When C15 Fe2Y [Fd-3m, no. 227] is calculated with MS2, the spin moment at the Y site is 0.33 μB and the spin moment at the Fe site is 2.12 μB. When Fe2Y (Fd-3m) is measured, the ordered moment is 1.77 μB (cubic, for Fe, from net magnetization and neutron Y moment).
When Bi2Ga4O9 [Pbam] is calculated with revPBE+D3, the computed energy band gap is 2.95 eV. As measured, it has a band gap of 2.75 eV (powder).
When ceria (CeO2) is calculated with revPBE (remark: without LO-TO splitting), the highest optical phonon frequency at Γ is 408 cm^-1. Measurements on it find a highest zone-centre phonon of 465 cm⁻¹ (fluorite).
We ran LAK on BiPdGd [F-43m, no. 216] and found that its atomic volume is 27.1 Å3/atom.
We ran r²SCANh on WOCl4 [I4, no. 79] (remark: the highest polar mode's) and found that its zone-center transverse-optic mode frequency ω_TO is 866 cm^-1.
We ran revPBE on GdPt [Pnma] and found that its lattice constant a is 7.247 angstrom, its unit-cell edge length b is 4.553 angstrom and its c lattice constant is 5.682 angstrom. As measured, it has a = 7.088, b = 4.499, c = 5.591 Å (polycrystal, diffraction, on the paper's own axes).
When β-UO3 is calculated with BEEF-vdW, the formation energy is -2.98 eV atom⁻¹. In experiments on it, the formation enthalpy is -292.6 kcal/mol (β, 298 K, solution calorimetry).
When orthorhombic SiP [Cmc21, no. 36] (structure relaxed with r2SCAN+rVV10) is calculated with G0W0@HSE06, the computed energy band gap is 2.24 eV. When SiP (Cmc21) is measured, the band gap is 1.71 eV.
We ran MACE-MPA-0 (a learned potential that was trained on PBE), at its own relaxed structure and not DFT's on rock-salt RbBr [Fm-3m, no. 225] and found that its formation energy is -1.77 eV atom⁻¹. Measurements on it find a formation enthalpy of -389.2 kJ/mol, or -2.017 eV/atom (298 K).
When orthorhombic PdSe2 [Pbca] is calculated with rev-vdW-DF2, the formation energy is -0.27 eV atom⁻¹.
We ran BLYP on Li2GeO3 [Cmc21] and found that its computed minimum direct energy gap is 3.67 eV. When it is measured, the optical gap is 6.0 eV.
We ran RPBE on huebnerite WMnO4 and found that its atomic volume is 12.1 Å3/atom. Experiment gives WMnO4 (P2/c) a volume of 11.50 Å³/atom (diffraction).
We ran optB86b-vdW on Mn3Sm2Sb4S12 [C2/m, no. 12] (remark: in its own antiferromagnetic order; 4f moments left out) and found that its magnetic moment per atom is 0.00 μB/atom.
When MnCsBr3 [P63/mmc, no. 194] is calculated with PBE, the spin moment at the Mn site is 4.37 μB. Measurements on it find an ordered moment of 3.5 μB (CsNiCl3 type, for Mn, 4.5 K).
When L12 Rh3Sc is calculated with PBE, the formation energy is -0.60 eV atom⁻¹. As measured, it has a formation enthalpy of -206.8 kJ/mol (powder, direct synthesis calorimetry).
We ran optB88-vdW on hexagonal La2O2S [P-3m1] and found that its atomic volume is 19.8 Å3/atom. As measured, it has a volume of 19.70 Å³/atom (diffraction).